Calculated properties

[r²SCAN+rVV10] Tl2Cu2HfSe4 (C2/m): volume = 22.7 Å³ per atom
[r²SCAN+U] K2NaMoF6 (No. 225): formation energy = -3.01 eV per atom
[DFT-PBE] BiSbO3 (I41md): formation energy = -1.22 eV per atom
[DFT-PBE] NaCrSe2 (No. 227): volume = 20.7 Å³ per atom; vs experimental value: NaCrSe2 (R-3m): volume = 20.34 Å³/atom (4 K, diffraction)